First-principles data

## theta-Al$_2$O$_3$ in No. 12
r²SCAN results
ΔE$_f$: -3.29 eV/atom
experiment: Al2O3 (phase not stated): formation enthalpy = -1676 kJ/mol (298.15 K)

## V2AlC MAX phase in P63/mmc
GGA-PBE results
remark: doubtful: it includes the strain energy of another functional's geometry
ΔE$_f$: -0.57 eV/atom
experiment: formation enthalpy = -188 kJ/mol, or -0.488 eV per atom (give or take 0.037, at 298 K, from a reaction's equilibrium temperature)